{"compound": "Ru (elemental ruthenium)", "method": "DFT-LDA", "remark": "without LO-TO splitting", "top optical phonon [cm⁻¹]": 270}
{"compound": "rock-salt NbC", "space_group": "Fm-3m", "system": "+1.6% biaxial strain in the (111) plane", "method": "DFT (PBEsol)", "density of states within about 0.2 eV of the Fermi level [states/eV per atom]": 0.367, "mean Fermi velocity [10⁵ m/s]": 7.987, "Drude plasma energy (mean over directions) [eV]": 7.462, "Drude plasma energy (in the basal plane) [eV]": 7.399, "Drude plasma energy (along c) [eV]": 7.585, "resistivity times mean free path, ρλ (mean over directions) [10⁻¹⁶ Ω m²]": 7.170}
{"compound": "wurtzite SiGe", "space_group": "P63mc", "system": "-2.4% biaxial strain in the (0001) plane, other dimensions held", "method": "DFT (PBEsol)", "remark": "doubtful: the gap is so narrow that the bands may be inverted", "mean electron mass [electron masses]": 0.25}
{"compound": "L12 Ni3Ge", "space_group": "Pm-3m, cubic", "experiment": "a = 3.572 Å", "method": "DFT (PBEsol)", "lattice constant a [Å]": 3.525, "density [g/cm³]": 9.430, "mean distance to the nearest neighbour [Å]": 2.492, "shortest distance from Ni to its first shell of neighbours [Å]": 2.492, "longest distance from Ni to its first shell of neighbours [Å]": 2.492}